Calculated properties

V3MoC4 (I4/mmm) by MACE-MPA-0 (machine-learned potential) → bulk modulus B0 347 GPa
Ba2In2O5 (P21/c) by DFT (LDA) → calculated electronic band gap 1.83 eV [expt.: Ba2In2O5 (Ima2): optical gap = 2.94 eV (at an unstated temperature, by diffuse reflectance spectroscopy, on a polycrystal)]
Rb4Mg2SnSi (Amm2) by PBEsol+D3(BJ) → calculated electronic band gap 0.26 eV
Se2Te2TiZr (P-3m1) by rev-vdW-DF2 → formation energy -0.98 eV/atom
tetragonal strontium tin oxide (I4/mcm), -3.6% [110] uniaxial strain by hybrid DFT (HSE06) → average transverse strain 0.893 %
Ba2O4V (I4/mmm) by DFT (r2SCAN) → lowest zone-centre optic mode frequency (negative when imaginary) -104.1 1/cm
Y2Mn3OsSi4 (P-4m2) by DFT-PBEsol → electronic DOS in a window of about ±0.2 eV centered on the Fermi energy 0.386 states/eV per atom, spin polarisation in the vicinity of the Fermi level 0.29 %, VRH shear modulus G 84.38 GPa, Young's modulus (Voigt–Reuss–Hill average) 214.0 GPa, single-crystal elastic constant C11 232.7 GPa, single-crystal elastic constant C12 126.9 GPa
cubic lead(II) titanate (Pm-3m) by DFT-PBEsol → volume 12.1 A^3/atom [expt.: PbTiO3 (P4mm): volume = 12.66 Å³/atom (90 K, diffraction)]
ordered In1.5Al0.5O3 (Cmc2_1), using the Lu3AlO6 cell parameters by M06-SX → calculated electronic band gap 2.06 eV
Ta4CoRh (F-43m) by hybrid DFT (HSE06) (remark: not the ground state; doubtful) → calculated electronic band gap 0.00 eV
C4H6N2Se2Ge (Pmmn) by r²SCAN+D3(BJ) (remark: doubtful) → harmonic mean of the directional hole effective masses 1.550 m_0
AsO4Sn (I-4m2) by optB88-vdW → volume 13.9 A^3/atom
C4GaLiN4 (P-43m) by SCAN+rVV10 → electron effective mass 2.12 m_0
Cs2LiRhF6 (P-3m1) by PET-MAD-S 1.6 (machine-learned potential) → VRH shear modulus G 12.23 GPa, Young's modulus (Voigt–Reuss–Hill average) 31.85 GPa, single-crystal elastic constant C11 46.88 GPa, single-crystal elastic constant C12 19.18 GPa, single-crystal elastic constant C13 10.30 GPa, single-crystal elastic constant C33 69.92 GPa
Co4MgTi3 (R-3m) by SevenNet-0 (machine-learned potential) → single-crystal elastic constant C44 34.53 GPa, Hill-averaged Poisson ratio 0.354, longitudinal acoustic velocity (polycrystalline average) 5.250 km/s, transverse sound velocity vt of the polycrystalline aggregate 2.495 km/s, elastic-constant Debye temperature TD 351.9 K
Re2S5Ta2Te3 (P3m1) by OFR2 → electronic DOS in a window of about ±0.4 eV centered on the Fermi energy 0.732 states/eV per atom
ordered Hg0.4Zn0.6S (R3m), -2% [1-100] uniaxial strain by Stillinger-Weber (force field) → E_strained − E_unstrained 2.290 meV per atom, σ (uniaxial, tension positive) -1.615 GPa
C10H12O8 (P-1) by HSE06+D3(BJ) (remark: doubtful: the cell isn't fully relaxed) → volume 9.8 A^3/atom [expt.: volume = 9.93 Å³/atom (295 K, diffraction)]
CLu4O3 (Cmmm), (001) in-plane biaxial strain of -1.5% by MACE-MPA-0 (machine-learned potential) → E_strained − E_unstrained 5.601 meV per atom, mean in-plane stress (negative in compression) -4.731 GPa
C6H12N2PdS4 (P-1), at 4.5 GPa by rev-vdW-DF2 → calculated direct band gap 2.199 eV
As6La5Sc (C2/m), using the La5ScSb6 cell parameters by hybrid DFT (HSE06) → calculated direct band gap 0.979 eV
C20H10N2 (P-1), at 3 GPa by non-SCC DFTB+LJ (tight binding) → calculated electronic band gap 1.47 eV
barium iron tantalate (Ba2FeTaO6) (P4/mmm), +1.6% biaxial strain parallel to (001), zero out-of-plane strain by hybrid DFT (HSE06) (remark: not the ground state) → magnetic moment 0.50 Bohr magnetons per atom
BaLa2Se3 (P-3m1) by DFT (r2SCAN) → electronic DOS in a window of about ±0.2 eV centered on the Fermi energy 0.442 states/eV per atom, VRH shear modulus G 31.43 GPa, Young's modulus (Voigt–Reuss–Hill average) 80.08 GPa, single-crystal elastic constant C11 97.90 GPa, single-crystal elastic constant C12 31.91 GPa, single-crystal elastic constant C13 45.73 GPa